crystal & symmetry & case & method & remark & ΔE$_{f}$ [eV per atom] & expt. \\
\hline
NbWSe$_{4}$ & Cm, monoclinic & - & r2SCAN+D3(BJ) & - & -0.79 & - \\
Mo2Te3S & Cm & sheet, 1 layer & r2SCAN+rVV10 & - & -0.39 & - \\
1T-PtSe2 & P-3m1 & - & SevenNet-0 (machine-learned potential) & doubtful: it includes the strain energy of another functional's geometry & -0.36 & - \\
orthorhombic nickel monogermanide & - & - & DFT-PBEsol & doubtful: it includes the strain energy of another functional's geometry & -0.37 & - \\
B-type scandium(III) oxide & - & - & DFT-PBEsol & - & -3.59 & Sc2O3 (Ia-3): formation enthalpy = -1906.7 kJ/mol (298 K) \\
I-copper tungsten sulfide & - & - & r2SCAN+D3(BJ) & - & -0.57 & - \\
Ta2Te3S & P3m1 & - & rev-vdW-DF2 & - & -0.49 & - \\
B2 CoFe & Pm-3m & - & AM05 & doubtful: it includes the strain energy of another functional's geometry & 0.00 & - \\
TiRuO$_{4}$ & Cmmm, orthorhombic & - & r2SCAN+D3(BJ) & doubtful & -2.20 & - \\
LaPt2Si2 & P4/nmm & - & DFT (r2SCAN) & - & -1.19 & - \\
BeZn$_{2}$S$_{2}$Se & P3m1, trigonal & - & DFT-PBEsol & - & -0.77 & - \\
Ga2Al3InP4As2 & Cm & - & DFT (r2SCAN) & - & -0.57 & - \\
Ba$_{2}$AgAuBi$_{2}$ & P-6m2, hexagonal & - & SevenNet-0 (machine-learned potential) & - & -0.76 & - \\
ScGaAlInO$_{6}$ & R3, rhombohedral & - & SevenNet-l3i5 (machine-learned potential) & - & -2.44 & - \\
Y$_{4}$SO$_{5}$ & P2$_{1}$2$_{1}$2, orthorhombic & - & MACE-MPA-0 (machine-learned potential) & - & -3.30 & - \\
Ti$_{3}$CoPd$_{2}$Ge$_{3}$ & Amm2, orthorhombic & - & SevenNet-l3i5 (machine-learned potential) & - & -0.69 & - \\
Y2ScGaN4 & R3m & - & DFT-PBE & doubtful: it includes the strain energy of another functional's geometry & -1.30 & - \\
ordered Hf$_{0.2}$Ti$_{0.8}$S$_{0.6}$Se$_{1.4}$ & P3m1, trigonal & - & PBE+D3(BJ) & - & -1.25 & - \\
ordered Cd$_{0.5}$Zn$_{0.5}$S$_{0.75}$Te$_{0.25}$ & P3m1, trigonal & - & DFT-PBEsol & - & -0.56 & - \\
K$_{4}$Ag$_{2}$SbBi & Amm2, orthorhombic & - & r2SCAN+rVV10 & doubtful: it includes the strain energy of another functional's geometry & -0.43 & - \\
zircon (ZrSiO$_{4}$) & - & - & DFT-PBE & - & -3.12 & formation enthalpy = -2024 kJ/mol (298 K, NIST-JANAF thermochemical tables) \\
Sb2O5 & Cmcm & - & DFT-PBE & doubtful: it includes the strain energy of another functional's geometry & -1.21 & Sb2O5 (C2/c): formation enthalpy = -971.9 kJ/mol (298 K) \\
ordered Hf$_{0.75}$Zr$_{0.25}$SeTe & Cm, monoclinic & - & rSCAN & doubtful: it includes the strain energy of another functional's geometry & -1.25 & - \\
GeSSe & P3m1, trigonal & two-dimensional (2D) nanosheet, layer count 1 & PBE+D3(BJ) & - & -0.17 & - \\